DFT results

Formula; Space group; System; experiment; Method; Volume [A^3/atom]
Zn3CaO4; Fmm2; I-4 order; -; MACE-MPA-0+D3(BJ) (machine-learned potential); 13.3
HgCs2S2; Pbam; -2.4% biaxial strain in the (010) plane; -; MACE-MPA-0 (machine-learned potential); 37.8
alpha-GeTe; R3m; +1.5% biaxial strain in the (0001) plane; unstrained GeTe (Fm-3m): volume = 26.81 Å³/atom (diffraction); DFT-PBEsol; 26.7
hexagonal tungstia; P6/mmm; -; volume = 14.99 Å³/atom (diffraction); DFT-PBEsol; 14.8